Task: estimate the SevenNet-l3i5 (machine-learned potential) result for YCaAsS (P4/mmm).
Answer: volume 24.1 Å³/atom

In experiments on Au (Fm-3m), the volume is 16.96 Å³/atom (diffraction).
Task: estimate the SevenNet-0 (machine-learned potential) result for face-centered cubic Au.
Answer: volume 18.1 Å³/atom

Task: estimate the PET-OMat-S (machine-learned potential) result for ScInN2 (Pmmn).
Answer: volume 12.3 Å³/atom

Task: estimate the PBEsol result for GaInS₃ (Cc).
Answer: volume 23.8 Å³/atom

Q: What does MACE-MPA-0 (machine-learned potential) give for MgZnSnO4 (Imma)?
A: The volume is 11.8 Å³/atom.

When NiAs (P63/mmc) is measured, the volume is 14.07 Å³/atom (diffraction).
Task: estimate the PBEsol result for nickeline (NiAs).
Answer: volume 14.2 Å³/atom

Q: What does PBE give for SnZrTe (P4/nmm)?
A: The volume is 24.5 Å³/atom.

When Pd (Fm-3m) is measured, the volume is 14.71 Å³/atom (diffraction).
Q: What does PBEsol give for Pd (Fd-3m)?
A: The volume is 15.4 Å³/atom.

Measurements on AlYO3 (P63/mmc) find a volume of 12.34 Å³/atom (diffraction).
Q: What does RPBE give for AlYO₃ (R-3c)?
A: The volume is 10.7 Å³/atom.

Q: What does PBE give for NbP (I4₁md)?
A: The volume is 16.0 Å³/atom.

Q: What does PBE give for Cs2Y2Cd2Te5Se (Amm2)?
A: The volume is 37.8 Å³/atom.

Measurements on ZnO (P63mc) find a volume of 11.90 Å³/atom (293 K, diffraction).
Q: What does rigid-ion Morse (force field) give for wurtzite ZnO?
A: The volume is 11.6 Å³/atom.

In the lab, ZrC (Fm-3m) shows a volume of 12.98 Å³/atom (298 K, diffraction).
Task: estimate the r2SCAN result for rock-salt ZrC (Fm-3m).
Answer: volume 13.1 Å³/atom

Q: What does PET-OMat-S (machine-learned potential) give for AlAgCo₄Ti₂ (Cmmm)?
A: The volume is 12.9 Å³/atom.

Q: What does PBE give for SnZnMgGeN₄ (P1)?
A: The volume is 13.0 Å³/atom.

Task: estimate the rev-vdW-DF2 result for CuSn₂O₃ (P4/nmm).
Answer: volume 16.8 Å³/atom

Q: What does PBE give for Sn₂Ca₉GeO₃ (P-3m1)?
A: The volume is 22.3 Å³/atom.

Task: estimate the PET-OMat-S (machine-learned potential) result for Mg4In8Sb3As (Cm).
Answer: volume 27.0 Å³/atom

Experimentally, HfSiO4 (I41/amd) has a volume of 10.73 Å³/atom (diffraction).
Task: estimate the PBEsol result for HfSiO₄ (I4₁/amd).
Answer: volume 10.8 Å³/atom

Q: What does PET-MAD-S 1.6+D3(BJ) (machine-learned potential) give for ZrHf₂Se₆ (C2/m)?
A: The volume is 25.2 Å³/atom.

Q: What does r2SCAN give for HgZn3Te3Se (Cm)?
A: The volume is 28.7 Å³/atom.

Task: estimate the EAM (force field) result for Au₅Mo (P-3m1).
Answer: volume 17.3 Å³/atom

Q: What does PBEsol give for ordered CdSe₀.₅Te₀.₅ (P3m1)?
A: The volume is 31.1 Å³/atom.

Task: estimate the SevenNet-0+D3(BJ) (machine-learned potential) result for SrB₆ (Pm-3m).
Answer: volume 10.3 Å³/atom